Calculated properties

Crystal; Symmetry; System; Functional; Calculated VBM–CBM gap [eV]; lab value
RbLuS2; P63/mmc, hexagonal; -; HSE06 hybrid DFT; 3.4; RbLuS2 (R-3m): band gap = 4.0 eV (doped, band edge in photoluminescence excitation)
Sc2IrCu; Fm-3m, cubic; -; HISS; 0.0; -
Hg2Be2SSe3; P3m1, trigonal; on the lattice of Cd2Be2SSe3; HSE06 hybrid DFT; 1.0; -
V2RhPt; P4/mmm, tetragonal; -; HISS; 0.0; -
Ca2La4Hf2ON; I4/mmm, tetragonal; -; TPSS; 0.0; -
sodium lanthanum sulfide; R-3m, rhombohedral; -; HSE06 hybrid DFT; 3.4; -
Mg2SeS; P3m1, trigonal; 2 + 2 superlattice; DD-PBE0; 4.3; -
SnPtS2TeSe; C2/m, monoclinic; +2.4% uniaxial strain along [010], other dimensions held; DFT-LDA; 0.4; -
Mg2CdZnSeS3; Cm, monoclinic; -; vdW-DF3-opt1; 1.7; -
AlBN2; Pmc21; at 6 GPa; r2SCAN meta-GGA; 4.8; -
Rb2K2Na4SeS3; I4mm; -; ωB97X; 7.7; -
LuSeCl; F-43m; -; DD-r²SCANH; 3.5; -